Computed values

NaCl-type BaSe
functional: RPBE
lattice constant a: 6.748 Å
measured: a = 6.6 Å (cubic, 298 K)

rock-salt AgBr (Fm-3m)
functional: optB88-vdW
lattice constant a: 5.802 Å
measured: a = 5.767 Å (rock salt)

skutterudite IrSb3
functional: LDA
lattice constant a: 9.219 Å
measured: a = 9.253 Å (skutterudite, 298 K)

MnSO4 (Cmcm, no. 63)
functional: r²SCAN+D3
remark: D3 may have made this false
lattice constant a: 5.284 Å
length of lattice vector b: 8.007 Å
cell length c: 6.718 Å
measured: a = 5.267, b = 8.046, c = 6.848 Å (diffraction, on the paper's own axes)